DFT results

Formula, Symmetry, System, Theory, Result, expt.
NbV3Te8, #187, -, r2SCAN+rVV10, V/N 26.3 Å^3/atom, -
RbCu2Sb2, #139, -, r2SCAN+rVV10, E_form -0.16 eV per atom, -
chalcopyrite AgAlS2, -, -, "r2SCAN+rVV10, without spin-orbit coupling, averaged at 300 K, over all directions", mean hole effective mass m_h* 2.13 m_0, -
Cu2GaAlO4, P-3m1, -, r2SCAN, mass density 5.75 g/cm^3; energy above the convex hull of competing phases 10 meV/atom; atomisation energy per atom 5.09 eV per atom, -
Sc3S, #63, (010) surface plane, r2SCAN+rVV10, surface energy 1.17 J m-2, -
ordered Ga0.25Al0.75N, #6, -, "HSE06 with spin-orbit coupling where it matters, at 300 K", electron density-of-states effective mass (HSE06) 0.29 m_0, -
Ti2NbO5, C2/m, (102) surface, r2SCAN, vacuum work function 3.30 eV, -
LaPdO3, #62, neutral vacancy on the O sublattice, r2SCAN, total magnetic moment change ΔM upon vacancy formation 0.00 Bohr magnetons, -
wurtz-stannite AgCd2GaS4, -, -, r2SCAN+rVV10, V/N 23.1 Å^3/atom, "volume = 23.30 Å³/atom (293 K, diffraction)"
antiperovskite Ca3SnO, Pm-3m, no spin, r2SCAN+rVV10, E_form -1.85 eV per atom, -
Zn2Ga2O5, #194, (11-20) surface plane, r2SCAN, surface energy 1.05 J m-2, -
Ti2Rh5Ga, #55, -, "r2SCAN, with the LDA for the positron", bulk positron lifetime 104 ps, -